SevenNet-0 (machine-learned potential) predicts that Ti2CoPtSi2 in P21/m (+2.4% uniaxial strain along [100]) has a volume of 14.1 Å³ per atom.

DFT (LDA) gives GeSi2C2Sn in Imm2 a formation energy of 0.22 eV per atom.

DFT-PBEsol predicts that Mo3Ni in Pm-3m, #221 has an elastic Debye temperature of 409.2 K.

Experiment gives unstrained FeB (Pnma) a saturation moment per atom of 0.56 μB (extrapolated to 0 K). DFT-PBEsol gives FeB in Pnma, #62 ([001] axis strained by +1%, remaining dimensions unchanged) a net magnetic moment of 0.56 μB per atom.

DFT-PBEsol predicts that InGa2N3 in P3m1, #156 (uniaxial [1-100] strain of +2.4%) has a lattice constant a of 3.343 Å, a lattice constant c of 8.098 Å, a density of 6.383 g/cm³, a mean distance to the nearest neighbour of 1.970 Å, a shortest distance from N to its first shell of neighbours of 1.919 Å and a longest distance from N to its first shell of neighbours of 2.167 Å.

PET-MAD-S 1.6+D3(BJ) (machine-learned potential) predicts that HgZn3Se2Te2 in Pmm2, #25 (remark: without LO-TO splitting) has a highest zone-center phonon frequency of 216 cm⁻¹.

PET-OMat-S (machine-learned potential) gives Ga3In3N4As2 in Cm, #8 (remark: without LO-TO splitting) a highest zone-center phonon frequency of 552 cm⁻¹.

HSE06@PBE predicts that GaAlN2 in P3m1, #156 (+1.5% biaxial strain parallel to (0001)) has a theoretical smallest direct gap of 4.021 eV.

Experimentally, Si0.75Ge0.25 (diamond-type random alloy, Fd-3m) has a highest zone-centre phonon of 502 cm⁻¹ (film, 300 K, Raman scattering). SevenNet-0 (machine-learned potential) predicts that GeSi3 in Imm2, #44 (+1% biaxial strain parallel to (010)) (remark: without LO-TO splitting) has a highest zone-center phonon frequency of 389 cm⁻¹.

When Si3N4 (P63/m) is measured, the shear modulus is 123 GPa (β), the Young's modulus is 310 GPa (ceramic, hot-pressed, >95% Si3N4), the C11 is 433 GPa (β, single crystal), the C12 is 195 GPa (single crystal, Brillouin scattering) and the C13 is 120 GPa (β). vdW-DF predicts that β-Si3N4 (initial structure: P63/m) has a shear modulus (Hill average) of 121.7 GPa, a Young's modulus (Hill average) of 308.4 GPa, an elastic constant C11 of 387.5 GPa, an elastic constant C12 of 170.0 GPa and an elastic constant C13 of 89.90 GPa.

DFT-PBE gives LaNi2P2 in I4/mmm, #139 a formation energy of -1.01 eV per atom.

PET-OMat-S (machine-learned potential) predicts that Mn4InAlC2 in P-6m2, #187 (remark: without LO-TO splitting) has a highest zone-center phonon frequency of 614 cm⁻¹.

DFT-r2SCAN predicts that Mn4O3S3 in R32 (-1.5% biaxial strain in the (0001) plane) has a net magnetic moment of 0.00 μB per atom.

r2SCAN+rVV10 gives PbGe3Se4 in Pm, #6 (+1.5% biaxial strain parallel to (001)) a longest distance from Pb to its first shell of neighbours of 3.547 Å and a strain normal to the (001) plane of -0.660 %.

DFT-PBE predicts that InGaNAs in R3m, #160 has a density of 5.757 g/cm³, a mean distance to the nearest neighbour of 2.204 Å, a lattice constant a of 3.792 Å, a lattice constant c of 38.01 Å and a mean distance from the N site to its 4 nearest neighbours of 2.186 Å.

Experiment gives CaMoO3 (Pnma) a volume of 11.84 Å³/atom (diffraction). PET-OMat-S (machine-learned potential) predicts that cubic CaMoO3 has a volume of 13.0 Å³ per atom.

HSE06@PBE predicts that Ge2SSe3 in C2, #5 (+2% biaxial (100) strain at constant perpendicular cell length) has a theoretical smallest direct gap of 2.708 eV.

MACE-MPA-0 (machine-learned potential) predicts that HfCoB in P-62m, #189 has a lowest optical phonon at the zone centre (negative if imaginary) of 109.4 cm⁻¹.

vdW-DF-cx predicts that Ru3Co2Ni in P-3m1, #164 (lattice parameters set to Fe3Co2Ni values) has a density of states within about 0.2 eV of the Fermi level of 1.310 states/eV per atom, a spin polarisation near the Fermi level of -1.14 % and a largest spin moment on one atom of 0.836 μB.

DFT-PBE predicts that RuCoNiSi6 in Imm2 (-0.5% biaxial strain in the (001) plane) has a density of states within about 0.2 eV of the Fermi level of 0.370 states/eV per atom, an energy relative to the unstrained cell of 0.570 meV/atom and a mean in-plane stress, positive in tension of -1.251 GPa.

DFT-PBEsol gives MgCd2ZnS4 in P3m1, #156 (lattice parameters set to MgCd2ZnSe4 values) (remark: doubtful) a static dielectric constant of 11.3.

Experimentally, CdS (P63mc) at ambient pressure has a static permittivity of 9.02 (300 K, for shear acoustic mode). DFT-PBE predicts that greenockite (CdS) (at p = 3 GPa) (remark: doubtful) has a static dielectric constant of 9.2.

PET-OMat-S (machine-learned potential) predicts that Nb2VRe in P2/m, #10 (uniaxial [010] strain of +2%) has a lowest optical phonon at the zone centre (negative if imaginary) of 139.8 cm⁻¹.

DFT-PBEsol predicts that VCo2NiSi2 in Pmc21, #26 has a net magnetic moment of 0.28 μB per atom.

DFT-PBEsol predicts that CuGaSSe in Pmm2, #25 has a bulk modulus of 78 GPa.

MACE-MPA-0 (machine-learned potential) gives TlGaPAs in Pmm2 a volume of 25.7 Å³ per atom.

DFT (LDA) predicts that Cu3NbSe2S2 in Cmm2, #35 (+0.5% biaxial strain parallel to (001)) has a hole mass (harmonic mean over directions) of 0.644 m_e.

DFT-PBE predicts that Hf5SiN8 in I-4, #82 (at p = 4 GPa) has a volume of 12.7 Å³ per atom.

DFT-PBEsol gives Fe4Pt5Ni7 in P-4m2 (+3% shear strain between [100] and [001]) a density of states within about 0.4 eV of the Fermi level of 0.902 states/eV per atom, a spin polarisation near the Fermi level of -51.03 %, a largest spin moment on one atom of 3.024 μB, an energy relative to the unstrained cell of 4.531 meV/atom and a shear stress of 3.963 GPa.

PET-OMAD-S (machine-learned potential) gives Au3In2Sb in C2/m, #12 a lowest optical phonon at the zone centre (negative if imaginary) of -30.74 cm⁻¹.

DFT-r2SCAN gives Hf3Zr2N5 in C2/m, #12 (uniaxial [100] strain of -1%) a longest distance from N to its first shell of neighbours of 2.350 Å and a mean transverse strain of 0.299 %.

PBE+D3(BJ) predicts that TaMoS4 in Pm, #6 has a volume of 17.8 Å³ per atom.